Simulation summary

- ordered PbS0.25Se0.25Te0.5 in P3m1: DFT-LDA formation energy from the elements -0.27 eV per atom
- PtPd2ReO6 in Cmmm: r2SCAN meta-GGA ρ_calc 10.10 g cm⁻³, average nearest-neighbour interatomic distance 2.013 Å, a 6.855 Å, c 3.204 Å
- PtAg in P4/nmm, using the RuPt cell parameters: SOGGA c-axis resistivity–mean free path product 14.98 10⁻¹⁶ Ω m²
- BiBaNa in P4/nmm: r2SCAN meta-GGA ρ_calc 5.499 g cm⁻³, average nearest-neighbour interatomic distance 3.386 Å, a 5.120 Å, c 8.509 Å, Bi-site bond length averaged over the 9 nearest neighbours 3.506 Å
- Ta4ON in I-4m2: DFT (PBEsol) formation energy from the elements -1.09 eV per atom
- Yb6LuScO2 in Fm-3m: DFT (PBEsol) D(E) averaged from about 0.2 eV below to about 0.2 eV above EF 1.155 states/eV per atom, G_Hill 30.56 GPa, Hill-averaged Young's modulus 77.01 GPa, c11 75.45 GPa, c12 42.40 GPa, c44 46.08 GPa
- Na2Mg2SbAs in P4mm, 1 + 1 superlattice: r2SCAN+rVV10 hole effective mass mh* harmonically averaged over directions 0.460 m0
- Cu2AgI4 in P-42m: PET-MAD-S 1.6 (machine-learned potential) bulk modulus B0 22 GPa
- Zn2CdS3 in I-4m2, under biaxial strain of +3% in the (001) plane: DFT (PBEsol) lowest zone-center optical phonon frequency (negative if imaginary) 64.00 cm^-1, Tr(κL)/3 at 300 K 12.40 W/mK, phonon thermal conductivity perpendicular to the c-axis at 300 K 13.60 W/mK, isotropic average of the lattice thermal conductivity tensor at 300 K in the absence of isotopic disorder 13.17 W/mK
- CdCa4Ba in P4/mmm: HSE06 hybrid DFT c33 22.52 GPa, c44 13.39 GPa, VRH Poisson's ratio 0.263, polycrystalline P-wave velocity 3.335 km/s, polycrystalline transverse sound velocity 1.891 km/s, Debye temperature from elastic wave velocities 180.1 K
- ordered Ba0.5Sr0.5CaSn in Pmn21: DFT (PBEsol) lowest zone-center optical phonon frequency (negative if imaginary) 57.03 cm^-1
- Ga3RhSr in I4mm: SCAN D(E) averaged from about 0.2 eV below to about 0.2 eV above EF 0.496 states/eV per atom
- SnPb3O6 in R-3: r2SCAN meta-GGA lowest zone-center optical phonon frequency (negative if imaginary) 65.08 cm^-1, mean electronic dielectric constant ε∞ 6.453, direction-averaged n(0) 2.540
- Zn4Hg2S5Se in R3m, under biaxial strain of +1% in the (0001) plane: CAM-B3LYP calculated lowest direct band-gap energy E_dir 4.092 eV, E_strained − E_unstrained 1.763 meV/atom, average of the two in-plane principal stresses (tension taken as positive) 1.239 GPa
- Ga3Al3Te2SeS3 in P31m: MACE-MPA-0+D3(BJ) (machine-learned potential) formation energy from the elements -0.62 eV per atom
- bismuth telluride iodide (BiTeI) in P3m1: PET-OMat-S+D3(BJ) (machine-learned potential) volume per atom 37.4 Å3/atom
- Ni2VTiSi4 in P4/mmm: PBEsol+SOC D(E) averaged from about 0.2 eV below to about 0.2 eV above EF 0.616 states/eV per atom, max. atomic spin moment ms 0.600 μ_B, largest orbital moment magnitude on any atom 0.011 μ_B
- Ga2Pd in I4/mcm: mBEEF (remark: doubtful: it includes the strain energy of another functional's geometry) formation energy from the elements -0.47 eV per atom
- Al6WNbTi4 in C2/m: PET-OMat-S (machine-learned potential) lowest zone-center optical phonon frequency (negative if imaginary) 102.2 cm^-1
- PdPtGe in P4/nmm: SevenNet-0 (machine-learned potential) lowest zone-center optical phonon frequency (negative if imaginary) 26.64 cm^-1
- TaZnNO2 in I4/mcm: r2SCAN+D3(BJ) me* 0.18 m0
- ordered Ba0.5Sr0.5HfO3 in R3, at p = 2.5 GPa: DFT (PBEsol) static εr 13.2
- SrCa2Ag2Zn in C2/m: DFT (PBEsol) polycrystalline P-wave velocity 3.448 km/s, polycrystalline transverse sound velocity 1.808 km/s, Debye temperature from elastic wave velocities 204.8 K
- indium tantalate (InTaO4) in Cmmm, under biaxial strain of +3% in the (001) plane: SCAN+rVV10 volume per atom 12.8 Å3/atom [measured: unstrained InTaO4 (P2/c): volume = 11.98 Å³/atom (diffraction)]